Calculated properties

According to DFT (PBEsol), WTa5Cr2N8 [C2/m] (spins ferromagnetic) has an energy of formation of -0.90 eV/atom.
According to DFT (PBE), CoCu intermetallic [P3m1] (+1% biaxial (0001) strain at constant perpendicular cell length) has a mean distance to the nearest neighbour of 2.510 Å, a shortest distance from Cu to its first shell of neighbours of 2.535 Å and a longest distance from Cu to its first shell of neighbours of 2.601 Å.
According to SevenNet-l3i5 (machine-learned potential), scandium indium gallium oxide (ScIn<sub>2</sub>GaO<sub>6</sub>) [R3] (ε<sub>biax</sub> = -1.2% in the (0001) plane) has a volume of 12.0 Å³/atom.
According to DFT (r2SCAN), ordered Hf<sub>0.75</sub>Zr<sub>0.25</sub>O<sub>2</sub> [P1] (ε<sub>biax</sub> = -0.75% in the (001) plane) has a lattice constant a of 4.987 Å, a lattice constant b of 5.016 Å, a lattice constant c of 5.265 Å, a density of 9.516 g/cm³, a mean distance to the nearest neighbour of 2.050 Å and a shortest distance from Hf to its first shell of neighbours of 2.014 Å.
At the DFT (PBEsol) level, MgB2H8 [P-3m1] (remark: doubtful: it includes the strain energy of another functional's geometry) shows an energy of formation of -0.08 eV/atom.
According to DFT (PBE), zinc tin oxide (Zn<sub>2</sub>SnO<sub>4</sub>) [Fd-3m] (same cell size and shape as Cd<sub>2</sub>SnO<sub>4</sub>) has a mean distance to the nearest neighbour of 2.147 Å and a mean distance from the Zn site to its 6 nearest neighbours of 2.284 Å.
At the DFT (PBE) level, brunogeierite (GeFe<sub>2</sub>O<sub>4</sub>) shows a density of states within about 0.4 eV of the Fermi level of 0.488 states/eV per atom, a spin polarisation near the Fermi level of -98.93 % and a largest spin moment on one atom of 3.580 μB. When it is measured, the ordered moment is 3 μB (for Fe, give or take 0.1, in a non-coplanar order with six propagation vectors, by neutron diffraction, on a single crystal).
According to DFT (LDA), simple cubic Sn has a volume of 27.0 Å³/atom. When Sn (I41/amd) is measured, the volume is 27.05 Å³/atom (diffraction).
At the DFT (PBE) level, NaCrSe2 [C2/m] (remark: not the ground state; doubtful) shows a mean electron mass of 0.50 m_e.
According to WC, ordered Sn<sub>0.5</sub>Ge<sub>0.5</sub> [Pmna] (ε<sub>biax</sub> = +0.5% in the (001) plane) has a density of states within about 0.2 eV of the Fermi level of 0.097 states/eV per atom, an energy relative to the unstrained cell of 0.400 meV/atom and a mean in-plane stress, positive in tension of 0.407 GPa.
According to MACE-MPA-0 (machine-learned potential), ordered Ta<sub>1.5</sub>Nb<sub>1.5</sub>Ga [Pmm2] has a lowest optical phonon at the zone centre (negative if imaginary) of 50.24 cm⁻¹.
According to rev-vdW-DF2, Sn4SiGe5 [Imm2] has a density of states within about 0.2 eV of the Fermi level of 0.105 states/eV per atom.
At the DFT (PBEsol) level, Mg<sub>6</sub>O<sub>5</sub>S [P2/m] (remark: doubtful) shows a hole mass (harmonic mean over directions) of 0.551 m_e.
According to DFT (PBEsol), hafnium molybdenum nitride (HfMo<sub>2</sub>N<sub>3</sub>) [C2/m] has a density of states within about 0.4 eV of the Fermi level of 0.358 states/eV per atom.
At the PBE0@PBE level, 4H-SiC (at 12 GPa) shows a calculated band gap of 3.83 eV. When SiC (4H, P63mc) at ambient pressure is measured, the band gap is 3.26 eV (300 K).
At the DFT (LDA) level, a two-dimensional (2D) nanosheet of magnesium oxide (MgO) shows an electron affinity of 1.88 eV.